Computed values

Pb2BiTaO6 (space group Amm2), +1.12% shear strain between [001] and [100] by rSCAN -> hole eff. mass (directional harmonic avg.) 0.638 mₑ, E_strain -0.063 meV/atom, τ_shear -0.088 GPa
manganese thiophosphate (space group C2/m) by rev-vdW-DF2 -> largest single-site spin moment (m_max) 4.156 μ_B; vs experiment: ordered moment 4.43 μB (for Mn, by neutron diffraction)
cubic barium zirconium oxide, uniaxial strain ∥ [111]: -0.8% by PET-OMAD-S (machine-learned potential) -> volume 14.6 Å³ per atom; vs experiment: unstrained BaZrO3 (Pm-3m): volume 14.73 Å³/atom (diffraction)
KSrFe4As4 (space group C2/m), +1% uniaxial strain along [001], other dimensions held by PBEsol -> average nearest-neighbour interatomic distance 2.490 angstrom, distance from potassium to the closest atom in its first coordination shell 3.277 angstrom, longest K bond length in the first coordination shell 3.873 angstrom
hexagonal close-packed elemental tantalum by PBE -> lowest Γ-point phonon frequency excluding acoustic modes (imaginary reported as negative) -66.85 cm^-1
Y3Sc2AlN6 (space group P3m1) by PBE -> volume 12.6 Å³ per atom
Co2PBr (space group P-6m2) by PBEsol -> lowest Γ-point phonon frequency excluding acoustic modes (imaginary reported as negative) 55.26 cm^-1
TaSbCl (space group P3m1) by r2SCAN -> DOS near EF (about ±0.2 eV) 0.407 states/eV per atom, average electron speed at the Fermi level 5.572 10⁵ m/s
ordered AlP0.25As0.75 (space group Pmm2), at the lattice parameters of Ga4PAs3 by TPSS -> CBM effective mass 0.30 mₑ
Ge3Si5C4 (space group Pm), +2.4% biaxial strain in the (100) plane by r2SCAN -> length of lattice vector a 4.769 angstrom, cell parameter along the b axis 3.072 angstrom, c-axis length 11.45 angstrom, D_calc 4.025 g/cm³, average nearest-neighbour interatomic distance 1.951 angstrom, distance from silicon to the closest atom in its first coordination shell 1.857 angstrom
Mo4Se5S3 (space group Cm), -0.5% uniaxial strain along [010] by r²SCAN+D3(BJ) -> hole eff. mass (directional harmonic avg.) 0.862 mₑ, E_strain 0.317 meV/atom, uniaxial stress σ (positive in tension) -0.944 GPa
ordered Hf0.5Zr0.5SiO4 (space group P2) by PBEsol+U -> CBM effective mass 1.61 mₑ
ordered CdS0.5Se0.25Te0.25 (space group P3m1) by PBEsol -> length of lattice vector a 4.281 angstrom, c-axis length 14.04 angstrom, D_calc 5.367 g/cm³, average nearest-neighbour interatomic distance 2.577 angstrom, distance from selenium to the closest atom in its first coordination shell 2.629 angstrom, longest Se bond length in the first coordination shell 2.645 angstrom
CaCu5-type YCo5 by LDA -> magnetic moment per atom 1.07 Bohr magnetons per atom; vs experiment: saturation moment per atom 1.32 μB (0 K)
TaNbN (space group Cm) by WC -> DOS near EF (about ±0.2 eV) 0.372 states/eV per atom
tin(II) oxide, nanosheet by PBEsol -> hole eff. mass (directional harmonic avg.) 0.890 mₑ
orthorhombic iron diselenide, uniaxial strain ∥ [001]: +1.5% by PBE (remark: doubtful) -> longest Fe bond length in the first coordination shell 2.395 angstrom, average transverse strain -0.330 %
In6AlP3Sb4 (space group R3m), at 0.5 GPa by PET-OMat-S (machine-learned potential) -> volume 30.8 Å³ per atom
Ni2SeO (space group P4/mmm), at a pressure of 7.5 GPa by WC -> DOS near EF (about ±0.2 eV) 0.846 states/eV per atom, average electron speed at the Fermi level 4.725 10⁵ m/s, largest single-site spin moment (m_max) 0.001 μ_B
ordered Sn0.5Si0.5O2 (space group Cc) by rigid-ion Morse (force field) (remark: doubtful: it relaxed to a cell whose proportions differ from the given one's by over 8%) -> volume 16.5 Å³ per atom
TaPtS3Se, nanosheet, biaxially strained in plane by +2% by MACE-MPA-0 (machine-learned potential) -> E_strain 9.071 meV/atom, average in-plane stress (tensile positive) 1.975 N/m
Janus SnSSe, (0001) in-plane biaxial strain of -0.5% by PBE+D3(BJ) -> volume 23.9 Å³ per atom
ordered Sn0.125Ge0.125Si0.75 (space group P-42m), at a pressure of 1.5 GPa by GW (G0W0 from PBE) -> calculated Eg (direct) 0.524 eV
half-Heusler LuNiSb by HSE06 -> calculated bandgap energy 0.35 eV